DFT results

When Co3ZnF8 (P2/m) is calculated with r²SCAN, the magnetization M is 0.75 μB per atom.
When Ni3Y2PCl (R3m) is calculated with LDA, the density of states within about 0.2 eV of the Fermi energy is 0.510 states/eV per atom.
When ilmenite-type zinc metasilicate (R-3) is calculated with HSE06@PBE, the calculated electronic band gap is 5.50 eV.
We ran Stillinger-Weber (force field) on CdZn2S3 (Cmc21) and found that its volume per atom is 21.4 Å^3/atom.
We ran GLLB-SC on emplectite BiCuS2 and found that its conduction-band effective mass is 0.45 m₀.
We ran GFN1-xTB (tight binding) on Al4PAs2Sb (Pmm2) (+1% uniaxial strain along [001]) and found that its volume per atom is 22.4 Å^3/atom.
When BAlN2 (Cm) is calculated with GW (G0W0@PBE), the calculated direct gap E_g,dir is 6.029 eV.
When wurtzite CuCl (P63mc) (+2% uniaxial strain along [1-100]) is calculated with PBE, the calculated electronic band gap is 0.53 eV. When unstrained CuCl (F-43m) is measured, the band gap is 3.4 eV (direct).
When NbVO4 (I-4m2) is calculated with AM05, the density of states within about 0.2 eV of the Fermi energy is 0.584 states/eV per atom, the spin polarization near the Fermi level is 90.06 % and the largest local magnetic moment (spin contribution) is 1.663 Bohr magnetons.
When InGaSe2 (I222) (-1% uniaxial strain along [010]) is calculated with PBEsol, the volume per atom is 24.3 Å^3/atom.
When Mn2FePd (P4/mmm) (on the lattice of Mn2FeNi) is calculated with PBEsol, the density of states at the Fermi level is 1.031 states/eV per atom, the mean Fermi speed is 2.647 10⁵ m/s, the spin polarization near the Fermi level is 22.55 % and the largest local magnetic moment (spin contribution) is 2.632 Bohr magnetons.
When Ga2InPAs2 (P3m1) is calculated with PET-OMat-S (machine-learned potential), the volume per atom is 24.7 Å^3/atom.
When CuAu3 (Pm-3m) (under biaxial strain of +1.5% in the (001) plane) is calculated with PET-OMat-S (machine-learned potential), the volume per atom is 16.6 Å^3/atom. Experiment gives unstrained CuAu3 (Pm-3m) a volume of 15.58 Å³/atom (diffraction).
We ran SevenNet-l3i5+D3(BJ) (machine-learned potential) on ordered MgS0.5Se0.5 (P3m1) (+2% axial strain in the [0001] direction) and found that its energy difference ΔE with respect to the unstrained lattice is 1.709 meV per atom and its uniaxial stress σ (positive in tension) is 1.178 GPa.
We ran PBEsol on rutile SnO2 (P42/mnm) and found that its volume per atom is 12.2 Å^3/atom. In the lab, it shows a volume of 11.92 Å³/atom (diffraction).
We ran GW (G0W0@PBE) on B1 calcium oxide and found that its calculated electronic band gap is 5.93 eV. Measurements on it find a band gap of 7.03 eV.
We ran LDA on CoMgPt2O4 (P2/m) and found that its largest local magnetic moment (spin contribution) is 0.007 Bohr magnetons.
We ran PET-OMAD-S (machine-learned potential) on ordered In0.5Al0.5Sb (R3m) and found that its elastic stiffness constant C44 is 22.04 GPa, its Poisson's ratio (Hill) is 0.275, its H_V (empirical estimate) is 3.756 GPa, its polycrystalline longitudinal sound velocity is 3.990 km s⁻¹, its speed of sound (shear waves, polycrystal) is 2.222 km s⁻¹ and its Debye temperature (elastic) is 232.6 K.
When VRb7PAs3 (Pmn21) is calculated with PBE, the largest local magnetic moment (spin contribution) is 0.000 Bohr magnetons.
When GaB2N2Sb (Cm) is calculated with LDA, the density of states within about 0.2 eV of the Fermi energy is 0.206 states/eV per atom.
When Zr2PbBaO6 (P4/mmm) is calculated with PBEsol, the volume per atom is 14.5 Å^3/atom.
When TiSnBa2O6 (Fm-3m) (under biaxial strain of -1% in the (001) plane) is calculated with rigid-ion Morse (force field), the volume per atom is 13.3 Å^3/atom.
When ordered SnPtS3.5Se0.5 (Cm) (+3% axial strain in the [100] direction) is calculated with optB88-vdW, the m_h* (harmonic average over directions) is 1.010 m₀.
When 2H-silicon carbide (P63mc) (under biaxial strain of +2% in the (0001) plane) is calculated with HSE06, the calculated electronic band gap is 3.46 eV. Measurements on unstrained SiC (2H, P63mc) find a band gap of 3.3 eV (indirect).
When sinoite (disilicon dinitride oxide) (+2% axial strain in the [100] direction) is calculated with PBE, the m_h* (harmonic average over directions) is 2.027 m₀, the energy difference ΔE with respect to the unstrained lattice is 4.068 meV per atom and the uniaxial stress σ (positive in tension) is 5.551 GPa.
When Ga3In2AlAs6 (Cm) (+3.6% [001]/[010] shear strain) is calculated with PBEsol, the energy difference ΔE with respect to the unstrained lattice is 3.800 meV per atom and the tangential stress is 1.363 GPa.
When HfTa3Si2Ge2 (Pm) is calculated with PET-MAD-S 1.6 (machine-learned potential), the bulk modulus B_0 is 180 GPa.
When GeSiCSn (P3m1) is calculated with LDA (remark: doubtful: it includes the strain energy of another functional's geometry), the ΔE_f is 0.52 eV/atom.
When ordered Cs0.5Na0.5F (R-3m) ((0001)-plane biaxial strain: +1.5%, cell clamped out of plane) is calculated with r²SCAN (remark: doubtful), the m_h* (harmonic average over directions) is 2.523 m₀.
We ran PBE+D3(BJ) on GaVO2Se2 (P-6m2) and found that its magnetization M is 0.08 μB per atom.
We ran SCAN on a free-standing 2D crystal of cadmium chloride (CdCl2) (remark: without LO-TO splitting) and found that its ω_max(Γ) is 229 cm^-1.
When CaCu5-type Co5La is calculated with PBEsol, the density of states within about 0.2 eV of the Fermi energy is 1.575 states/eV per atom, the spin polarization near the Fermi level is -79.92 % and the largest local magnetic moment (spin contribution) is 1.493 Bohr magnetons. In experiments on it, the ordered moment is 1.76 μB (for Co, 293 K, time-of-flight neutron powder diffraction).